Calculated properties

Q: What does r²SCAN+rVV10 give for orthorhombic ZrAg2K2Se4 (C222)?
A: The average volume per atom is 28 A^3/atom.

In experiments on Sc2Si2O7 (C2/m), the volume is 11.47 Å³/atom (diffraction).
Q: What does DFT (r2SCAN) give for triclinic Sc2Si2O7 (P-1)?
A: The average volume per atom is 12 A^3/atom.

Q: What does r²SCAN+rVV10 give for cubic SnPtTe (P2_13)?
A: The average volume per atom is 23 A^3/atom.

In experiments on GaP (F-43m), the volume is 20.24 Å³/atom (diffraction).
Q: What does r²SCAN+rVV10 give for GaP?
A: The average volume per atom is 20 A^3/atom.

Task: estimate the hybrid DFT (HSE06) result for NaBiTi2O6 (R3).
Answer: average volume per atom 12 A^3/atom

As measured, Co2N (Pnnm) has a volume of 9.52 Å³/atom (diffraction).
Task: estimate the DFT (r2SCAN) result for tetragonal Co2N (P4/mmm).
Answer: average volume per atom 9 A^3/atom

Q: What does r²SCAN+rVV10 give for orthorhombic Ti2HfO (Cmmm)?
A: The average volume per atom is 14 A^3/atom.

Task: estimate the DFT (r2SCAN) result for tetragonal Ca27SO53 (I4mm).
Answer: average volume per atom 12 A^3/atom

Q: What does r²SCAN+rVV10 give for rhombohedral CdHgTeSe (R3m)?
A: The average volume per atom is 32 A^3/atom.

Task: estimate the DFT (r2SCAN) result for Zr2IrCu (Pmc21).
Answer: average volume per atom 18 A^3/atom

Task: estimate the DFT (r2SCAN) result for tetragonal Sn2ZnGd (P4/nmm).
Answer: average volume per atom 24 A^3/atom

Task: estimate the r²SCAN+rVV10 result for monoclinic ScSiTe3 (P2_1/m).
Answer: average volume per atom 29 A^3/atom

Task: estimate the hybrid DFT (HSE06) result for triclinic Hg2OBr2 (P-1).
Answer: average volume per atom 31 A^3/atom

Q: What does r²SCAN+rVV10 give for tetragonal Cu4GeP8 (I4_1/a)?
A: The average volume per atom is 16 A^3/atom.

Q: What does r²SCAN+U give for monoclinic GeW7Si16O48 (C2)?
A: The average volume per atom is 12 A^3/atom.

Q: What does hybrid DFT (HSE06) give for LuO2H (R-3m)?
A: The average volume per atom is 12 A^3/atom.